rutile CrO2: theory against experiment

Curie temperature
- calculated, DFT (r2SCAN): 795 K
- experiment: 125 °C, or 398 K (powder)

Formation energy
- calculated, DFT-PBEsol: -1.979 eV/atom
- calculated, PBE+D3: -1.924 eV/atom
- calculated, r2SCANh: -2.118 eV/atom
- calculated, vdW-DF-cx: -2.025 eV/atom
- calculated, rev-vdW-DF2: -2.073 eV/atom
- calculated, revPBE: -1.75 eV/atom
- calculated, hybrid DFT (HSE06): -1.885 eV/atom
- calculated, DFT (r2SCAN): -2.185 eV/atom
- calculated, DFT (LDA): -2.2 eV/atom
- calculated, DFT-PBE: -1.906 eV/atom
- calculated, revPBE+D3: -1.8 eV/atom
- calculated, PBE0: -1.888 eV/atom
- calculated, BEEF-vdW: -1.91 eV/atom
- calculated, MS2: -2.106 eV/atom
- experiment: -588.66 kJ/mol, or -2.0337 eV/atom (formation enthalpy, 298 K)
- experiment: -598 kJ/mol, or -2.066 eV/atom (formation enthalpy, 298 K)
- experiment: -598 kJ/mol, or -2.07 eV/atom (formation enthalpy, 298 K)

Volume
- calculated, rVV10: 9.74 Å³/atom
- calculated, revPBE+D3: 9.52 Å³/atom
- calculated, hybrid DFT (HSE06): 9.29 Å³/atom
- calculated, DFT (LDA): 9.02 Å³/atom
- calculated, r2SCAN+D3: 9.35 Å³/atom
- calculated, WC: 9.321 Å³/atom
- calculated, rev-vdW-DF2: 9.47 Å³/atom
- calculated, DFT-PBEsol: 9.302 Å³/atom
- calculated, PBE0: 9.28 Å³/atom
- calculated, revTPSS: 9.49 Å³/atom
- calculated, DFT-PBE: 9.642 Å³/atom
- calculated, r2SCAN+U: 9.48 Å³/atom
- calculated, vdW-DF2: 10.11 Å³/atom
- calculated, DFT (r2SCAN): 9.41 Å³/atom
- experiment: 9.50 Å³/atom (diffraction)